Calculated properties

| crystal | space group | case | theory | remark | result | experiment |
|---|---|---|---|---|---|---|
| monoclinic HfSi₃C₂Ge₂ | Pm, #6 | - | GFN1-xTB (tight binding) | - | volume per atom 17 Å³/atom | - |
| tetragonal Mg₂ScTaO₆ | P4/mmm, #123 | - | PBEsol | - | volume per atom 12 Å³/atom | - |
| magnesium diiodide | - | isolated sheet | SevenNet-l3i5 (machine-learned potential) | - | average two-dimensional elastic modulus E2D 23.29 N/m | - |
| hexagonal Hf₂Ti₂AlN₃ | P6₃/mmc, #194 | - | PET-MAD-S 1.6 (machine-learned potential) | - | volume per atom 13 Å³/atom | - |
| orthorhombic zinc metasilicate | Ibam, #72 | biaxial ε∥ = -2%, (100) plane | PBE | - | calculated electronic band gap 3.7 eV | - |
| titanium(IV) telluride | - | isolated sheet | LDA | doubtful | density of states N(E) averaged over approximately EF ± 0.2 eV 0.486 states/eV per atom | - |
| MnFe2CoNi8 | P4/mmm | - | MEAM (force field) | - | volume per atom 11 Å³/atom | - |
| tetragonal CdSnO₂ | P4mm, #99 | - | PBE+D3(BJ) | - | theoretical density 6.415 g/cm^3; average nearest-neighbour interatomic distance 2.221 Å; unit-cell parameter a 3.968 Å; average Cd-site bond length (4 nearest neighbors) 2.243 Å | - |
| cubic Y₃PbC | Pm-3m, #221 | - | revPBE | - | ΔEf -0.6 eV per atom | - |
| trigonal copper(I) gallium oxide | P3m1, #156 | - | PBEsol | - | volume per atom 12 Å³/atom | CuGaO2 (R-3m): volume = 11.32 Å³/atom (diffraction) |
| orthorhombic TiTaMoAl₉ | Fmm2, #42 | - | MACE-MPA-0 (machine-learned potential) | without LO-TO splitting | ω_max(Γ) 362 cm⁻¹ | - |
| monoclinic Nb₃VC₂N₂ | Cm, #8 | - | PBEsol | - | unit-cell parameter a 7.527 Å; b lattice parameter 2.943 Å; cell length c 7.582 Å; theoretical density 7.585 g/cm^3; average nearest-neighbour interatomic distance 2.145 Å; β (conventional cell) 95.59 deg | - |